1. monoclinic Sc5Ga3 (13-2) surface (C2/m): DFT-r2SCAN work function 3.52 eV
2. triclinic Mg4GeN4 (P-1), temperature: 300: DFT-r2SCAN lattice thermal conductivity in its best direction at 300 K by the Boltzmann equation in r2SCAN 15.15 W/(m K), mean lattice thermal conductivity with one isotope of each element at 300 K by the Boltzmann equation in r2SCAN 14.21 W/(m K), share of the heat-carrying phonons' scattering that is by four-phonon collisions at 300 K by the Boltzmann equation in r2SCAN 2.8 %, free path beyond which half of the heat is carried at 300 K by the Boltzmann equation in r2SCAN 58.9 nm, lattice thermal conductivity along a at 300 K by the Boltzmann equation in r2SCAN 13.93 W/(m K), lattice thermal conductivity along b at 300 K by the Boltzmann equation in r2SCAN 13.69 W/(m K)
3. trigonal AgSb4Te7 (P-3m1): HSE06+D3 theoretical band gap 0.00 eV
4. Ca5Bi3O (Fmmm): DFT-HSE06 density 5.43 g/cm³, energy above competing phases 13 meV/atom
5. SiTeS (C2/m): the Bethe-Salpeter equation (on r2SCAN's bands) binding energy of the lowest singlet exciton by the Bethe-Salpeter equation 0.525 eV, height of the lowest singlet exciton above the lowest triplet 193.7 meV, best-polarised oscillator strength of the first bright exciton 0.4 per nm³, total oscillator strength of the first bright exciton 0.13 per nm³, separation of the lowest singlet from the first that isn't dark 0.000 meV, height of the first bright exciton above the lowest singlet 0.000 meV
6. chalcopyrite silver gallium sulfide (I-42d): TASK theoretical excess of the least direct gap over the band gap in TASK 0.00 eV
7. Heusler Co2TiGe: the RPA on formation and cohesion (on r2SCAN's orbitals) cohesive energy by the RPA 4.67 eV per atom
8. triclinic aluminum vanadate (AlVO4) (P-1): DFT-HSE06 (remark: with a line 89% as strong at 700 cm⁻¹) frequency of the strongest infrared line in HSE06 731 cm⁻¹
9. hexagonal CaCuAs (P63/mmc): DFT-r2SCAN shear modulus 50 GPa, Young's modulus 121 GPa
10. Ca5B3N6 (Im-3m): DFT-r2SCAN volume 14.1 Å³ per atom
11. tetragonal Zr6MnZn5 (P4/mmm): DFT-r2SCAN (remark: the magnetic order is undecided) largest atomic moment 3.39 μB, magnetisation 0.00 T, size of the spin polarisation at Fermi level 0.00 %, lead of parallel spins over the best other order -1 meV per magnetic atom
12. hexagonal SrCaP2 (P-62m), temperature: 300, grain: 20: Boltzmann equation in r2SCAN mean lattice thermal conductivity at 300 K by the Boltzmann equation in r2SCAN 3.59 W/(m K), lattice thermal conductivity in its worst direction at 300 K by the Boltzmann equation in r2SCAN 3.53 W/(m K), ratio of the best direction's lattice thermal conductivity to the worst's at 300 K by the Boltzmann equation in r2SCAN 1.05, mean width of the phonons, as a share of their frequency, at 300 K by the Boltzmann equation in r2SCAN 2.00 %, share of the lattice thermal conductivity that is tunnelling between modes at 300 K by the Boltzmann equation in r2SCAN 6.00 %, mean lattice thermal conductivity in r2SCAN at 300 K in grains of 20 nm 1.54 W/(m K)
13. tetragonal indium monoselenide (InSe) (I4/mmm): HSE06+D3 volume 23.7 Å³ per atom
14. 1T-TiS2 (P-3m1): vdW-DF3-opt2 volume 18.6 Å³ per atom [measured: volume = 19.14 Å³/atom (diffraction)]
15. La2CF (R-3m): DFT-r2SCAN shear modulus 43 GPa, Young's modulus 110 GPa
16. orthorhombic Ca3Zn (Cmcm): DFT-PBEsol formation energy -0.11 eV per atom
17. orthorhombic Sc4As3S (Cmmm): r2SCAN with the coupling to phonons Sommerfeld coefficient γ in r2SCAN, with any correction for spin-orbit coupling 5.27 mJ/(mol K²)
18. rhombohedral ErCu3S3 (R-3): DFT-HSE06 (remark: 4f levels left out) theoretical band gap 2.32 eV
19. orthorhombic scandium tellurate (Sc2TeO6) (P212121): DFT-r2SCAN lattice thermal conductivity along a at 300 K by the Boltzmann equation in r2SCAN 6.26 W/(m K), lattice thermal conductivity along b at 300 K by the Boltzmann equation in r2SCAN 6.51 W/(m K), lattice thermal conductivity along c at 300 K by the Boltzmann equation in r2SCAN 6.02 W/(m K), free path beyond which half of the heat is carried at 300 K by the Boltzmann equation in r2SCAN 46.3 nm, mean lattice thermal conductivity with one isotope of each element at 300 K by the Boltzmann equation in r2SCAN 6.33 W/(m K), share of the heat-carrying phonons' scattering that is by four-phonon collisions at 300 K by the Boltzmann equation in r2SCAN 2.2 %
20. orthorhombic Ca3Zn2Ge3 (Cmcm): r2SCAN, with independent particles film's extinction coefficient k at 193 nm 1.82, film's refractive index n at 193 nm 1.04
21. orthorhombic K2ZnTe2 (Ibam): r2SCAN, of the electrons alone, at long wavelengths birefringence 0.220, refractive index 2.131
22. rhombohedral NaCd4P3 (R-3m): AMSET without the carriers' screening of phonons (r2SCAN's bands fitted to HSE06's, with spin-orbit coupling) mobility of electrons at 900 K by AMSET 82 cm²/(V s), peak power factor with electrons at 900 K by AMSET 7.2 μW/(cm K²), Seebeck coefficient with 10¹⁹ electrons per cm³ at 900 K by AMSET -198 μV/K, peak figure of merit with electrons at 900 K for an assumed lattice 0.32, mobility of electrons at 900 K by AMSET along the second-best axis 111 cm²/(V s), rate at which polar phonons scatter electrons in the pure crystal at 900 K 155.6 per ps
23. orthorhombic Ni2Mn3O8 (Pmn21), element: O, hole: whole: r2SCAN, with a whole hole first inflection of the O K edge with a whole hole 529.6 eV, first peak of the O K edge with a whole hole 530.5 eV, cross-section at the first peak of the O K edge with a whole hole 0.946 Mb, tallest peak of the O K edge with a whole hole 543.2 eV
24. rhombohedral LiSnF3 (R3m): r2SCAN+rVV10 volume 12.9 Å³ per atom